DFT results

Task: estimate the PET-OMat-S (machine-learned potential) result for Ga5In2P6Sb in R3m.
Answer: bulk modulus B 63 GPa

Q: What does OFR2 give for Au9Cu2Mn in P4/mmm?
A: The net magnetization is 0.37 μB/atom.

Q: What does evGW@r²SCAN give for HfO10SnW2 in Cm (using the HfVW2O10 cell parameters)?
A: The computed minimum direct energy gap is 2.328 eV.

Task: estimate the DFT-r2SCAN result for Bi2O6RuTi in R-3m (P = 4.5 GPa).
Answer: dilatation ΔV/V -3.443 %

Q: What does DD-RSH-CAM give for Al5Sb3Te3 in Pmm2 (+0.5% biaxial strain in the (001) plane)?
A: The computed minimum direct energy gap is 1.551 eV.

Task: estimate the DFT-HSE06 result for Li2PdS2 in Cmc21.
Answer: computed minimum direct energy gap 2.477 eV

Task: estimate the DFT (LDA) result for GeMn8 in I4/mmm (remark: doubtful: it includes the strain energy of another functional's geometry).
Answer: heat of formation -0.05 eV per atom

Experiment gives O3Y2 (Ia-3) a band gap of 5.6 eV (approximate value).
Q: What does HSE06@PBE give for O3Y2 in R-3c?
A: The computed VBM–CBM gap is 6.12 eV.

Q: What does DFT-PBEsol give for Cs2I4Zn in P2_1/m (using the Cs2CdI4 cell parameters)?
A: The Debye temperature (elastic) is 76.24 K.

Task: estimate the DFT-r2SCAN result for cubic BaSi2 (biaxially strained by +0.75% in the (001) plane).
Answer: lowest optical phonon frequency at Γ (imaginary shown as negative) 57.53 1/cm

Task: estimate the DFT-r2SCAN result for ordered Sc0.5Al0.5N in Pca2_1.
Answer: hole eff. mass (directional harmonic avg.) 0.751 mₑ

Task: estimate the PET-OMat-S (machine-learned potential) result for Ag2NiPd9 in P4/mmm.
Answer: bulk modulus B 151 GPa

Q: What does PBEsol+U give for Cu3O4Sr in Cmmm (remark: doubtful)?
A: The computed VBM–CBM gap is 0.87 eV.

Q: What does OFR2 give for Co7Sn in Fm-3m?
A: The average DOS within approximately ±0.2 eV of the Fermi level is 1.001 states/eV per atom, the degree of spin polarisation around E_F is -65.13 % and the largest single-site spin moment (m_max) is 1.783 μB.

Experiment gives C20H10N2 (P-1) a volume of 10.24 Å³/atom (100 K, diffraction).
Task: estimate the HSE06+D3 result for C20H10N2 in P-1.
Answer: cell volume per atom 10.3 A^3/atom

Task: estimate the DFT-PBEsol result for MgCdSeTe in R3m.
Answer: elastic tensor component C13 28.73 GPa, elastic tensor component C33 66.06 GPa, elastic tensor component C44 11.68 GPa, Poisson's ratio from the Hill-averaged bulk and shear moduli 0.353, longitudinal sound speed in the polycrystalline material 3.608 km/s and transverse sound velocity v_t of the polycrystalline aggregate 1.721 km/s